According to r²SCAN, cubic IrSn₂ in Fm3̄m, #225 has a cell volume per atom of 21.5 Å^3/atom. Experiment gives IrSn2 (Fm-3m) a volume of 21.22 Å³/atom (diffraction).
At the HSE06+D3 level, orthorhombic zinc germanium dinitride shows a cell volume per atom of 11.1 Å^3/atom. Experiment gives it a volume of 11.40 Å³/atom (diffraction).
At the rev-vdW-DF2 level, cubic perovskite caesium calcium chloride shows a cell volume per atom of 31.0 Å^3/atom.
According to r2SCAN+rVV10, perovskite barium metastannate has a cell volume per atom of 14.0 Å^3/atom. In the lab, it shows a volume of 13.87 Å³/atom (diffraction).
At the r2SCAN0 level, HoIr2 in Fd-3m shows a cell volume per atom of 17.3 Å^3/atom. Measurements on it find a volume of 17.51 Å³/atom (diffraction).
At the r2SCAN+D4 level, tetragonal BiOI in P4/nmm shows a cell volume per atom of 24.9 Å^3/atom. As measured, it has a volume of 24.16 Å³/atom (diffraction).
According to RPBE, fcc iridium in Fm3̄m, #225 has a cell volume per atom of 14.7 Å^3/atom. Measurements on it find a volume of 14.15 Å³/atom (diffraction).
At the LDA level, C40 niobium disilicide in P6₂22, #180 shows a cell volume per atom of 14.2 Å^3/atom. In experiments on it, the volume is 14.60 Å³/atom (diffraction).
According to r2SCAN0, hexagonal LuCo₃B₂ in P6/mmm, #191 has a cell volume per atom of 11.1 Å^3/atom. In experiments on it, the volume is 10.77 Å³/atom (diffraction).
At the HSEsol level, cubic Nd₃Te₄ in I4̄3d, #220 shows a cell volume per atom of 29.6 Å^3/atom. As measured, it has a volume of 29.95 Å³/atom (diffraction).
According to LDA, antifluorite dipotassium monoxide has a cell volume per atom of 19.7 Å^3/atom. Experimentally, it has a volume of 22.22 Å³/atom (diffraction).
At the SCAN level, orthorhombic CdSb (cadmium monoantimonide) in Pbca, #61 shows a cell volume per atom of 28.7 Å^3/atom. Experiment gives it a volume of 28.46 Å³/atom (diffraction).
According to BLYP, C15 YIr₂ has a cell volume per atom of 19.0 Å^3/atom. In the lab, YIr2 (Fd-3m) shows a volume of 17.58 Å³/atom (diffraction).
At the HSE level, orthorhombic germanium disulphide in Fdd2, #43 (remark: it relaxed far from the starting structure) shows a cell volume per atom of 28.8 Å^3/atom. In the lab, it shows a volume of 24.82 Å³/atom (diffraction).
At the LAK level, monoclinic HfB₂O₅ in P2₁/c, #14 shows a cell volume per atom of 8.6 Å^3/atom.
At the r2SCAN0 level, C14 HfAl₂ shows a cell volume per atom of 17.0 Å^3/atom.